formula, symmetry, system, measured, theory, remark, result
Pt2GeSi, -, "slab model of the (100) surface, about 7 Å thick (on the ordered crystal's own axes), with Sn for the outermost Ge", -, DFT-LDA, -, mean distance to the nearest neighbour 2.415 Å; height between the outermost atoms 6.319 Å; distance from a replaced site to the nearest atom of the rest of the film 2.683 Å
rutile vanadium(IV) oxide, "P4_2/mnm, #136", -, -, DFT-LDA, -, magnetic moment 0.33 μB/atom
Re2MoO9, "Cmmm, #65", -, -, MACE-MPA-0 (machine-learned potential), -, bulk modulus 162 GPa
SrCaOsH6, "F-43m, #216", -, -, PW91, -, formation energy -0.60 eV/atom
(10-10)-oriented PtCuSn2 surface, "P-3m1, #164", 7.1 Å film, -, PET-OMAD-S (machine-learned potential), -, surface energy 0.95 J/m2
Sr2HfZrO6, "I4/m, #87", -, -, DFT (PBEsol), -, electron effective mass 0.67 m_e
Sc2BC2, "I4/mmm, #139", "neutral He in an interstitial position, 25-atom cell", -, DFT (PBEsol), -, density of states within about 0.4 eV of the Fermi level 0.326 states/eV per atom
half-Heusler MnPtSn, -, -, "ordered moment 3.52 μB (cubic half-Heusler, for Mn, 2 K, powder neutron diffraction)", DFT (PBE), -, density of states within about 0.4 eV of the Fermi level 0.559 states/eV per atom; spin polarisation near the Fermi level -12.39 %; largest spin moment on one atom 3.638 μB
α-GeTe, R3m, "(11-20) surface, 8.5 Å film", bulk GeTe (R3m): optical gap 0.5 eV, HSEsol, -, calculated band gap 1.00 eV
(11-20)-oriented In3NAs2 surface, "P3m1, #156", 4.0 Å film, -, DFT (PBE), -, ionization potential 5.25 eV
Mo4SeTe7, P3m1, "I substituting for Te (site 3 of 7), 1 in 21", -, r²SCAN+rVV10, "doubtful: the moment doesn't fit the electron count, so bands are partly filled on this k-mesh", net spin moment of the cell 0.628 μB; largest spin moment on one atom 0.150 μB
HfGeSi4N8, "P1, #1", -, -, AM05, doubtful: it includes the strain energy of another functional's geometry, energy of mixing from GeSi2N4 and HfSi2N4 in the Cc structure 70.04 meV/atom
Sc2CuGeN4, P-6m2, "(11-20) surface, 8.5 Å film", -, DFT (PBEsol), -, surface energy 0.88 J/m2
Ta4WC5, "I4/m, #87", -, -, PET-OMAD-S (machine-learned potential), -, formation energy -0.51 eV/atom
YSc2In2N5, "Imm2, #44", -, -, DFT (PBE), doubtful: it includes the strain energy of another functional's geometry, formation energy -1.13 eV/atom
hexagonal rhenium diboride, -, "neutral O in an interstitial position, 24-atom cell, Re-rich", -, MACE-MPA-0 (machine-learned potential), -, formation energy 3.53 eV